Calculated properties

[DFT (PBE)] AlCoFeMn (F-43m) (remark: doubtful: it includes the strain energy of another functional's geometry): heat of formation = -0.2 eV atom⁻¹
[revPBE+D3] epsilon-GaSe: heat of formation = -0.7 eV atom⁻¹; vs measured: formation enthalpy -159 kJ/mol (298 K)
[HSEsol] AlAs2B (P3m1): calculated band-gap energy = 0.0 eV
[DFT (PBE)] ordered Cd0.5Hg0.5S0.5Te0.5 (P3m1), -1.5% (0001) biaxial strain: calculated band-gap energy = 0.0 eV
[PET-MAD-S 1.6 (machine-learned potential)] ordered Hf0.25Ti0.75Si2 (C222), -1.2% (001) biaxial strain: volume per atom = 14 Å3/atom
[DFT (PBEsol)] HfSi4Ti2V (Pmm2): calculated band-gap energy = 0.0 eV
[r2SCAN meta-GGA] CN3Ti4 (C2/m): shortest C–neighbor distance in the first coordination shell = 2.112 Å, longest C bond length in the first coordination shell = 2.121 Å
[r2SCAN+rVV10] SeTeW (P-6m2) (remark: doubtful: it includes the strain energy of another functional's geometry): heat of formation = -0.3 eV atom⁻¹
[SevenNet-l3i5 (machine-learned potential)] hcp Os, +1% (11-20) biaxial strain: E(ε) − E(0) = 4.750 meV atom⁻¹, average in-plane stress (tensile positive) = 5.305 GPa
[DFT (PBEsol)] Pb3S3Se2Zn2 (R3m), constrained to the Cd3Zn2S3Se2 lattice (remark: doubtful: a control may not isolate what it is meant to, or may not be quite as described): electron effective mass = 0.61 m₀
[DFT (PBE)] GaAsP2, sheet: a = 3.694 Å, unit-cell edge length b = 21.32 Å, mean distance to the closest neighbouring atom = 2.346 Å, thickness d from the bottommost to the topmost atom = 5.240 Å, shortest P–neighbor distance in the first coordination shell = 2.304 Å, longest P bond length in the first coordination shell = 2.437 Å
[DFT (PBE)] AlIn2O6Sc (R3), constrained to the ScGa2AlO6 lattice (remark: doubtful): harmonic average of the effective mass of holes over crystal directions = 1.296 m₀
[PET-OMAD-S (machine-learned potential)] AgB2CuH8 (P3m1): volume per atom = 9 Å3/atom
[GFN1-xTB (tight binding)] NbPt2Se6 (P-3m1): DOS within ~0.2 eV of EF = 0.998 states/eV per atom
[HSE06@PBE] LuO3Y (P-3m1), under biaxial strain of +1% in the (0001) plane, other dimensions fixed: calculated band-gap energy = 6.0 eV
[DFT (PBEsol)] ordered Sn0.375Ge0.375Si0.25 (P3m1), +0.5% (11-20) biaxial strain: out-of-plane strain normal to (11-20) = -0.313 %
[HSE06 hybrid DFT] ordered Hf0.5Ti0.5AsBr, 2D form, +1% in-plane biaxial strain: calculated minimum direct band gap = 2.222 eV
[MACE-MPA-0 (machine-learned potential)] cubic BaTiO3 (Pm-3m), -1% uniaxial strain along [001]: E(ε) − E(0) = 0.924 meV atom⁻¹, uniaxial stress σ (positive in tension) = -2.288 GPa
[PET-OMat-S (machine-learned potential)] Fe3Ni8Pt (Pmmm), -3% (100) biaxial strain: volume per atom = 11 Å3/atom
[DFT (PBEsol)] CuO6V2 (P-1), +1.5% (010) biaxial strain: volume per atom = 13 Å3/atom
[PET-OMat-S (machine-learned potential)] C2FTi3 (P-4m2), +1.12% [100]/[001] shear strain: E(ε) − E(0) = 0.088 meV atom⁻¹, shear stress τ = 0.290 GPa
[DFT-LDA] Bi4O12Ti3 (C2/m), +0.8% (001) biaxial strain: calculated minimum direct band gap = 2.241 eV
[r2SCAN meta-GGA] NiSi8Ti7 (Pm), +1.2% (001) biaxial strain: DOS within ~0.4 eV of EF = 0.573 states/eV per atom, E(ε) − E(0) = 3.108 meV atom⁻¹, average in-plane stress (tensile positive) = 2.602 GPa
[r2SCAN meta-GGA] ordered Si0.5Sn0.5 (R3m) (remark: doubtful: it includes the strain energy of another functional's geometry): heat of formation = 0.2 eV atom⁻¹